Computed values

Compound  Symmetry  System  Functional  Remark  Result  lab value
Ga2TeSe  -  sheet, +2% uniaxial strain in its plane, at right angles to a shortest lattice vector  r2SCAN meta-GGA  -  ⟨dNN⟩ 2.507 Å; geometric thickness (center to center of the outermost atoms) 4.816 Å; smallest first-neighbour distance of tellurium 2.633 Å; longest Te bond length in the first coordination shell 2.645 Å; in-plane lateral strain -0.408 %  -
PbHgS2  No. 166  -  DFT (PBEsol)  -  a-axis length 4.048 Å; length of lattice vector c 19.35 Å; calculated density 8.562 g/cm^3; ⟨dNN⟩ 2.803 Å  -
rock-salt CdS  Fm-3m  -  r2SCAN meta-GGA  -  bulk modulus B 83 GPa  CdS (wurtzite, P63mc): bulk modulus 62.7 GPa
ZnSnN2  No. 156  -  B3LYP  doubtful: the k-mesh, or the interpolation on it, may be too coarse  calculated lowest direct band-gap energy E_dir 0.458 eV  -
Sn2SeTe  P4/mmm  +2.25% biaxial strain in the (100) plane  DFT (PBEsol)  -  mean atomic volume 30 Å3/atom  -
As2OSe2  No. 129  -  MACE-MPA-0+D3(BJ) (machine-learned potential)  without LO-TO splitting  highest optical phonon frequency at Γ 419 cm-1  -
Co2NiSi6  No. 139  -0.8% biaxial strain in the (110) plane  DFT (PBE)  -  strain along the (110) plane normal 0.994 %  -
ScAgBr4  P2/m  -  PBE+D3(BJ)  -  bulk modulus B 17 GPa  -
MoS2  -  sheet, +1.5% biaxial strain in its plane  PET-MAD-S 1.6 (machine-learned potential)  without LO-TO splitting  highest optical phonon frequency at Γ 427 cm-1  -
L12 Ni3Pt  Pm-3m  -  PW91  -  formation energy -0.1 eV/atom  -
Sc2Ta2Al3GaSi4  No. 5  -3% biaxial strain in the (001) plane  DFT (PBE)  -  DOS within ~0.4 eV of EF 0.649 states/eV per atom; strain energy 25.59 meV/atom; average of the two in-plane principal stresses (tension taken as positive) -8.616 GPa  -
YC6  No. 221  -  rSCAN  -  mean atomic volume 9 Å3/atom  -
MoAl5  No. 182  +2% uniaxial strain along [0001], other dimensions held  r2SCAN meta-GGA  -  ⟨dNN⟩ 2.772 Å; smallest first-neighbour distance of molybdenum 2.769 Å; longest Mo bond length in the first coordination shell 2.811 Å  -
Na3SbO4  No. 218  +1% biaxial strain in the (111) plane  PET-OMat-S (machine-learned potential)  -  mean atomic volume 16 Å3/atom  unstrained Na3SbO4 (P2/c): volume 12.21 Å³/atom (diffraction)
GaAlN2  No. 160  +4.5% shear strain between [11-20] and [1-100]  SevenNet-0 (machine-learned potential)  -  lowest q = 0 optical phonon frequency ν_opt (minus sign if imaginary) 176.0 cm-1  -
Rb3NbO8  No. 121  -  r2SCAN meta-GGA  -  mean atomic volume 17 Å3/atom  -